First-principles data

2H-CuFeO2 (P63/mmc) | PBE | largest atomic moment: 3.60 μB | magnetisation: 0.00 T | lead of parallel spins over the best other order: -128 meV per magnetic atom [experimental value: CuFeO2 (delafossite, rhombohedral, R-3m): saturation moment per atom 1.25 μB (powder, in a saturating field, 8 K, pulsed-field magnetization); CuFeO2 (R-3m): ordered moment 4.4 μB (for Fe, by neutron diffraction)]
Ag5CrCl8 (Cmmm) | r2SCAN+U | volume: 24 Å³/atom